Simulation summary

Ge incorporated on the C sublattice (Ge_C) (site 1 of 3) in monoclinic zirconium carbide (Zr6C5) [C2/m, monoclinic] (1/15 substitution) was studied in DFT (LDA), where its electronic density of states near the Fermi level (within about 0.4 eV) equals 0.312 states/eV per atom.
Within DFT-PBEsol, Y6RhZn5 [Cmmm] is found to have an enthalpy of formation of -0.45 eV per atom.
Within DFT-PBEsol, DyBiV2O8 [I-4m2] is found to have a calculated density of 6.073 g cm⁻³, a ⟨dNN⟩ of 1.816 angstrom, an a of 7.209 angstrom, a lattice constant c of 6.328 angstrom, a mean Dy–neighbor distance (8 nearest neighbors) of 2.374 angstrom and a mean Bi–neighbor distance (8 nearest neighbors) of 2.420 angstrom.
Within DFT (LDA), Pb incorporated on the Sn sublattice (Pb_Sn) in orthorhombic manganese zinc tin oxide (MnZnSnO4) [Imma, orthorhombic] (1/4 substitution) is found to have an electronic density of states near the Fermi level (within about 0.4 eV) of 0.234 states/eV per atom.
Within DFT (r2SCAN), rhombohedral ordered Hf0.5Ti0.5VN2 [R3m, rhombohedral] is found to have an a of 3.024 angstrom, a lattice constant c of 29.11 angstrom, a calculated density of 8.304 g cm⁻³, a ⟨dNN⟩ of 2.106 angstrom and a min. internuclear distance of 2.072 angstrom.
A neutral missing vanadium atom (Va_V) in tetragonal V-W compound V2W [I4/mmm, tetragonal] (27-site supercell) was studied in hybrid DFT (HSE06), where its electronic density of states near the Fermi level (within about 0.4 eV) equals 0.985 states/eV per atom.
Within DFT-PBEsol, vanadium aluminium carbide MAX phase is found to have an electronic density of states near the Fermi level (within about 0.4 eV) of 0.534 states/eV per atom.
Within r2SCAN+D3(BJ), a neutral C interstitial in TiV3O6 [R3m] (30-atom cell, from the pure elements) (remark: doubtful: it includes the strain energy of another functional's geometry) is found to have a formation energy of 3.89 eV.
Within r2SCAN+rVV10, monoclinic Ga4N3As [Pm, monoclinic] is found to have a calculated energy of the lowest unoccupied state relative to the highest occupied state of 0.000 eV.
Within DFT-PBEsol, a (11-20)-oriented surface of rhombohedral silver aluminium diselenide (AgAlSe2) [R-3m, rhombohedral] (3.7 Å thick film) is found to have a calculated lowest direct bandgap of 2.670 eV. Experimentally, bulk AgAlSe2 (I-42d) has a band gap of 2.5 eV.
A (001)-oriented surface of monoclinic iron cobalt selenide (FeCo2Se4) [C2/m, monoclinic] (5.3 Å thick film) was studied in DFT-PBEsol, where its electronic density of states near the Fermi level (within about 0.2 eV) equals 0.903 states/eV per atom, its spin polarization ratio near the Fermi energy equals -12.07 % and its maximum local spin moment equals 1.337 μB.
Mo2CoNi3Si6 [Pm] was studied in SCAN+rVV10 (remark: doubtful: it includes the strain energy of another functional's geometry), where its enthalpy of formation equals -0.26 eV per atom.